B4 Ca1 Ir4 Mg1 in F222, no. 22 / DFT (r2SCAN) / enthalpy of formation: -0.63 eV atom⁻¹
O6 Sr1 V2 in C2/m, no. 12 / r²SCAN+rVV10 / bulk modulus B0: 37 GPa
Co11 Lu2 Zn6 in R-3m, no. 166 / DFT (r2SCAN) / net spin moment: 0.95 μ_B/atom
ErVO3 in Pnma / r²SCAN+U / atomic volume: 11.0 Å³ per atom
Ag2 As2 Ba1 in I4/mmm, no. 139 / r²SCAN+rVV10 / atomic volume: 23.1 Å³ per atom [lab value: volume = 23.02 Å³/atom (295 K, diffraction)]
Cs2CuO3 in P-1 / r²SCAN+rVV10 / theoretical Eg (direct): 0.58 eV
Cs2 Cu1 O2 in Ibam, no. 72 / r²SCAN+rVV10 / atomic volume: 22.5 Å³ per atom [lab value: Cs2 Cu1 O2 (I4/mmm): volume = 23.03 Å³/atom (diffraction)]
Be1 Br1 H2 N1 in P222_1, no. 17 / hybrid DFT (HSE06) / theoretical Eg (direct): 6.14 eV
Ca3 S4 Sr1 in Cmmm, no. 65 / HSE06, on the structure from HSEsol / optical dielectric constant ε∞ calculated with HSE06: 4.44
F6 Ge1 Zn1 in Fdd2, no. 43 / hybrid DFT (HSE06) / theoretical VBM–CBM gap: 7.68 eV
Ba14Er5NbO24 in R-3 / hybrid DFT (HSE06) (remark: 4f levels left out) / theoretical VBM–CBM gap: 4.52 eV
Cs3Sn3Bi in R3c / hybrid DFT (HSE06) / theoretical Eg (direct): 1.60 eV
Ce1 Pt1 Sn1 in P-62m, no. 189 / DFT (r2SCAN) / atomic volume: 23.2 Å³ per atom [lab value: Ce1 Pt1 Sn1 (Pna21): volume = 23.07 Å³/atom (diffraction)]
wurtzite CdSe in P63mc / HSEsol / theoretical VBM–CBM gap: 1.48 eV [lab value: band gap = 1.7 eV (hexagonal)]
Lu1 Sn1 Zr1 in Pnma, no. 62 / DFT (r2SCAN) / G-modulus: 42 GPa / E-modulus: 108 GPa
Cs3BiF6 in P21/c / DFT (r2SCAN) / atomic volume: 24.8 Å³ per atom
Co1 Ni1 Re2 Si2 in Cmcm, no. 63 / DFT (r2SCAN) / bulk modulus B0: 315 GPa
TlTi2F7 in Cmmm / DFT (r2SCAN) / volumetric mass density: 5.26 g/cm3 / energy relative to competing phases: 17 meV per atom / crystal binding energy relative to isolated atoms: 5.06 eV atom⁻¹
As2 Cl4 in P-1, no. 2 / r²SCAN+D4 / volumetric mass density: 2.73 g/cm3 / energy relative to competing phases: 54 meV per atom
Ge1 N4 Sn1 Zn2 in P-42m, no. 111 / hybrid DFT (HSE06) / theoretical VBM–CBM gap: 1.82 eV
Ba2 Cs2 F12 V3 in P-3m1, no. 164 / r²SCAN+U / volumetric mass density: 5.09 g/cm3 / energy relative to competing phases: 52 meV per atom
Au1 K1 O2 in Immm, no. 71 / r²SCAN+rVV10 / net spin moment: 0.00 μ_B/atom
Hf1 O2 S2 Zr1 in P4mm, no. 99 / r²SCAN+rVV10 / atomic volume: 13.5 Å³ per atom
Cl2 Eu4 O3 in P-3m1, no. 164 / DFT (PBE) / net spin moment: 0.00 μ_B/atom
Cu1 Eu1 F1 Se1 in P4/nmm, no. 129 / r²SCAN+U, with Eu²⁺ and U = 5 eV / position of the lowest unoccupied 4f level (r2SCAN+U): 9.9 eV / energy position of the topmost occupied 4f state from r²SCAN+U: -0.8 eV
Cl1 H1 Ti1 in R-3m, no. 166 / r²SCAN+rVV10 / atomic volume: 13.0 Å³ per atom
Ba1 Bi2 S4 in Cmc2_1, no. 36 / DFT (PBE) / atomic volume: 28.1 Å³ per atom
Ba1 Mn2 O4 in Ama2, no. 40 / r²SCAN+U+rVV10 / enthalpy of formation: -2.32 eV atom⁻¹
Mn2 Pt8 Si3 in I4/mmm, no. 139 / DFT (r2SCAN) / net spin moment: 0.00 μ_B/atom
Cs2 Se5 Sn2 in I-42m, no. 121 / r²SCAN+rVV10 / enthalpy of formation: -0.83 eV atom⁻¹
Ag1 Ca1 Pb1 in P6_3/mmc, no. 194 / DFT (r2SCAN) / enthalpy of formation: -0.43 eV atom⁻¹
Au3 K1 S2 in R-3m, no. 166 / HSEsol / atomic volume: 28.5 Å³ per atom